Computed values

RPBE gives VSnSe$_{4}$ (space group P-3m1) a magnetic moment of 0.18 μB per atom.

PW91 predicts that FeNiB$_{2}$ (space group Amm2) has a magnetic moment of 0.25 μB per atom.

BLYP predicts that infinite-layer SrCoO$_{2}$ has a magnetic moment of 0.53 μB per atom.

DFT (PBE) predicts that a two-dimensional (2D) nanosheet of nickel bromide (NiBr$_{2}$) (two layers, turned 180°, Br over a deeper Br) has a magnetic moment of 0.67 μB per atom.

DFT (PBEsol) gives CoPtCu (space group Imm2) a magnetic moment of 0.71 μB per atom.

r2SCAN meta-GGA predicts that Ti$_{2}$FeNiSn$_{2}$ (space group P-4m2) (1 + 1 superlattice) has a magnetic moment of 0.26 μB per atom.

PBE+D3(BJ) predicts that a sheet of VTeSe (two layers, turned 180°, Se over a hollow) has a magnetic moment of 0.30 μB per atom.

DFT (PBEsol) gives CoPtAl2 (space group P21) a magnetic moment of 0.14 μB per atom.

DFT (PBE) gives Co4NiPtCu2 (space group P2/m) (1 + 1 superlattice) a magnetic moment of 0.94 μB per atom.

DFT (PBE) predicts that FeCoB2 (space group Pmn21) has a magnetic moment of 0.28 μB per atom.

DFT (PBE) predicts that GdScO3 (space group P-3m1) (2 + 2 superlattice) has a magnetic moment of 1.40 μB per atom.

As measured, Fe0.3333Co0.3333Ni0.3333 (alloy, Fm-3m) has a saturation moment per atom of 1.7 μB (5 K, SQUID magnetometry). DFT-LDA predicts that FeCoNi (space group I4mm) has a magnetic moment of 1.65 μB per atom.

DFT-LDA gives a two-dimensional (2D) nanosheet of vanadium ditelluride (VTe$_{2}$) (two layers, parallel, Te over V) a magnetic moment of 0.00 μB per atom.

r2SCAN meta-GGA predicts that Bi$_{2}$AlRuO$_{6}$ (space group R3) (2 + 2 superlattice) has a magnetic moment of 0.10 μB per atom.

DFT (PBE) predicts that Co3Si2 (space group P-6m2) has a magnetic moment of 0.27 μB per atom.

DFT-LDA predicts that PdCoSi$_{2}$ (space group Pmmn) has a magnetic moment of 0.07 μB per atom.